Compound	Symmetry	experiment	Method	Remark	Result
FeGa<sub>2</sub>	#122	-	r2SCAN meta-GGA	-	E<sub>form</sub> 0.02 eV per atom
SmHoIn<sub>2</sub>O<sub>6</sub>	#38	-	rev-vdW-DF2	4f moments left out	magnetization M 0.00 μB per atom
NaEuSe<sub>2</sub>	#166	-	r2SCAN meta-GGA	the magnetic order is undecided	maximum local magnetic moment 6.42 μ_B; magnetic polarization J 0.65 T; abs((N_↑ − N_↓)/(N_↑ + N_↓)) at E<sub>F</sub> 100 %; energy by which FM order is favored over the best competing order 2 meV per magnetic atom
RbMnP	P4/nmm	-	r2SCAN+rVV10	-	volumetric mass density 3.94 g/cc; cohesive energy E<sub>c</sub> 3.27 eV per atom
(CO<sub>2</sub>)(Cl<sub>2</sub>)	#166	-	r2SCAN+D4	-	E<sub>form</sub> -0.87 eV per atom
Fe3Pt	P4/mbm	Fe3Pt (Pm-3m): volume 12.97 Å³/atom (diffraction)	r2SCAN meta-GGA	-	V/N 13.1 Å^3/atom
Ba2Sc2O5	Ima2	-	r2SCAN meta-GGA	-	volumetric mass density 5.03 g/cc; signed distance to the hull of all other phases (positive above) 33 meV atom⁻¹; cohesive energy E<sub>c</sub> 6.33 eV per atom
Ti<sub>2</sub>CoAu<sub>2</sub>	#139	-	r2SCAN meta-GGA	-	calculated bandgap energy 0.00 eV
Ba<sub>3</sub>BiBr<sub>3</sub>	#221	-	HSE06 hybrid DFT	-	calculated bandgap energy 1.48 eV
Mn2Fe3ZnGe2	R3m	-	DFT (PBE)	-	E<sub>form</sub> 0.04 eV per atom
zirconium(IV) oxide (ZrO<sub>2</sub>)	#11	ZrO2 (phase not stated): formation enthalpy -1101.3 kJ/mol (298 K)	DFT (PBE)	-	E<sub>form</sub> -3.40 eV per atom
Sr<sub>2</sub>MnZrO<sub>6</sub>	#12	-	r2SCAN meta-GGA	-	calculated direct band gap 2.46 eV
CsYHgTe<sub>3</sub>	#63	-	HSEsol	-	calculated bandgap energy 1.68 eV
CaCuH<sub>3</sub>	#221	-	r2SCAN meta-GGA	-	magnetization M 0.00 μB per atom
TbTmF<sub>6</sub>	#225	-	DFT (PBE)	-	volumetric mass density 4.43 g/cc; signed distance to the hull of all other phases (positive above) 6 meV atom⁻¹
Ac<sub>2</sub>MgO<sub>4</sub>	#139	-	HSE06 hybrid DFT	-	calculated direct band gap 4.04 eV